First-principles data

Compound & Symmetry & Case & Theory & Remark & Result & lab value \\
\hline
ordered PbZr0.5Ti0.5O3 & P4mm & - & DFT-PBE & - & average volume per atom 14 Å³ per atom & - \\
ordered InTe0.25S0.25Se0.5 & - & nanosheet & DFT-r2SCAN & doubtful & electron affinity 4.3 eV & - \\
2H-SiC & P63mc & +1.5% biaxial strain in the (0001) plane, other dimensions held & DFT-PBEsol & without LO-TO splitting & top zone-centre optical mode 811 cm-1 & unstrained SiC (3-layer polytype, F-43m): highest zone-centre phonon = 795 cm⁻¹ (Raman) \\
Al1 As2 Ga2 P1 & Imm2 & ε_biax = +0.5% in the (001) plane & DFT-PBE & - & electron effective mass m* 0.07 m_0 & - \\